DFT results

Crystal & Symmetry & Case & Theory & Remark & Net moment [μB/atom] & lab value \\
\hline
Ni$_{7}$Ge & Fm-3m & - & DFT-PBEsol & - & 0.34 & - \\
SrVF$_{6}$ & R-3m & - & DFT (LDA) & - & 0.12 & - \\
Fe$_{5}$Si & P-3m1 & - & mBEEF & - & 2.04 & - \\
CoRuCu$_{16}$ & C2/m & - & hybrid DFT (HSE06) & - & 0.17 & - \\
Mn$_{2}$Fe$_{5}$Pd$_{3}$ & P2/m & - & PBEsol+SOC & doubtful & 0.92 & - \\
CoPdNi$_{4}$ & C2/m & ε_[100] = -3%, uniaxial & hybrid DFT (HSE06) & doubtful: the cells may be in different spin or electronic states, so their differences needn't come from the stated change & 0.92 & - \\
BeMnS$_{2}$ & I-42d & - & hybrid DFT (HSE06) & - & 0.00 & - \\
TaCo$_{6}$Ti$_{5}$ & Cmmm & at a pressure of 20 GPa & DFT (r2SCAN) & - & 0.52 & - \\
Fe$_{3}$Al & I4/mmm & biaxial ε$_{∥}$ = -1%, (001) plane & DFT (r2SCAN) & - & 1.75 & unstrained Fe3Al (Fm-3m): saturation moment per atom 1.3 μB \\
Co2B & I4/mcm & +1% uniaxial strain along [110] & SOGGA11 & - & 0.66 & unstrained Co2B (I4/mcm): saturation moment per atom 0.5222 μB (single crystal, easy-axis spontaneous magnetization from Arrott-Belov plots) \\
ZrVNi$_{2}$Si$_{4}$ & P4mm & - & PBEsol+SOC & - & 0.07 & - \\
Mn$_{2}$FeSi & F-43m & - & WC & doubtful & 0.51 & - \\
Sr$_{2}$HfNiO$_{6}$ & P4/mmm & P4/mmm-type order, 33% pairs of dissimilar atoms & DFT (r2SCAN) & doubtful & 0.00 & - \\
AuCu3-type UPb$_{3}$ & - & - & DFT (LDA) & - & 0.00 & - \\
CuCrO2 & P63/mmc & spins 90° spiral & DFT-PBEsol & - & 0.00 & - \\
MnCu4Hg5 & P4/mmm & +2.4% biaxial strain in the (001) plane, other dimensions held & DFT (r2SCAN) & - & 0.42 & - \\
Ca$_{4}$V$_{3}$O$_{10}$ & I4/mmm & same cell size and shape as Sr$_{4}$V$_{3}$O$_{10}$ & DFT-PBEsol & - & 0.04 & - \\
Cd$_{2}$Mn$_{2}$SSe$_{3}$ & P1 & - & hybrid DFT (HSE06) & - & 0.00 & - \\
MnPd5As & P4/mmm & - & DFT-PBEsol & not the ground state & 0.00 & - \\
LuY2Fe9 & R-3m & - & DFT-PBEsol & - & 1.21 & - \\
CsFeSb & P4/nmm & - & DFT-PBEsol & - & 0.00 & - \\
Ca$_{2}$VCrF$_{10}$ & P-1 & at a pressure of 6 GPa & OFR2 & - & 0.36 & - \\
Na$_{2}$CoSe$_{2}$ & Ibam & magnetic ordering: UUD & DFT (r2SCAN) & - & 0.20 & - \\
ScInGaCrO$_{6}$ & R3 & - & hybrid DFT (HSE06) & - & 0.30 & - \\
Fe$_{5}$Co$_{2}$Sn & I4/mmm & - & hybrid DFT (HSE06) & - & 2.41 & - \\
MnPt$_{4}$CoNi$_{3}$ & Imm2 & - & hybrid DFT (HSE06) & - & 1.13 & - \\
WIr$_{2}$Co & I4/mmm & spin spiral with a rotation angle of 90° & DFT-PBEsol & - & 0.00 & - \\
FePt$_{2}$Zn & P4/mmm & biaxial ε$_{∥}$ = +2.4%, (001) plane & BLYP & - & 0.87 & - \\
ZrMnO$_{4}$ & P2$_{1}$/c & at a pressure of 6 GPa & DFT (r2SCAN) & - & 0.00 & - \\
Mn$_{2}$O$_{3}$ & R-3c & - & BEEF-vdW & - & 0.00 & - \\
CoAg$_{2}$Ni$_{6}$Cu$_{6}$ & Fmm2 & at a pressure of 4 GPa & DFT-PBEsol & - & 0.29 & - \\
PbRuO3 & Pnma & at 2 GPa & DFT-PBEsol & - & 0.17 & - \\